DFT results

β-gallium monosulfide
functional: r2SCAN meta-GGA
calculated band gap: 2.12 eV
lab value: band gap = 2.5 eV

V<sub>2</sub>O<sub>5</sub> (vanadia) [P2<sub>1</sub>/m, #11], NM calculation
functional: r²SCAN+U+rVV10
calculated band gap: 2.18 eV
lab value: V2O5 (layered bulk V2O5, Pmmn): optical gap = 2.35 eV (optical measurement from earlier literature)

MgNb<sub>2</sub>O<sub>6</sub> (magnesium metaniobate) [Pbcn, #60]
functional: HSE06 hybrid DFT
calculated band gap: 5.20 eV
lab value: optical gap = 4.2 eV (single crystal, 15 K, optical absorption edge)

LiBa<sub>2</sub>ReH<sub>6</sub> [Fm-3m, #225]
functional: r2SCAN meta-GGA
calculated band gap: 1.29 eV

MgSi<sub>4</sub>C<sub>4</sub> [R-3m, #166]
functional: HSEsol
calculated band gap: 2.31 eV

NbMoO<sub>2</sub>F<sub>6</sub> [C2, #5]
functional: r²SCAN+U+rVV10
calculated band gap: 1.83 eV

AgCuIn2S4 [I-4]
functional: HSE06 hybrid DFT
calculated band gap: 1.25 eV

GaHfNbO<sub>6</sub> [Pc, #7]
functional: HSE06 hybrid DFT
calculated band gap: 4.60 eV

GeTe (germanium monotelluride) [R-3m, #166]
functional: r²SCANh
calculated band gap: 0.49 eV
lab value: GeTe (amorphous): optical gap = 0.5 eV (300 K, photon energy where absorption coefficient is 100 cm-1, optical absorption)

Li<sub>3</sub>AgPb<sub>2</sub>Te<sub>4</sub> [P3m1, #156]
functional: HSE06 hybrid DFT
calculated band gap: 1.47 eV

CaNiCo<sub>2</sub>O<sub>6</sub> [P6<sub>3</sub>/m, #176]
functional: r2SCAN meta-GGA
calculated band gap: 1.07 eV

Sn(PF6)2 [Pa-3]
functional: HSE06+D3
calculated band gap: 7.30 eV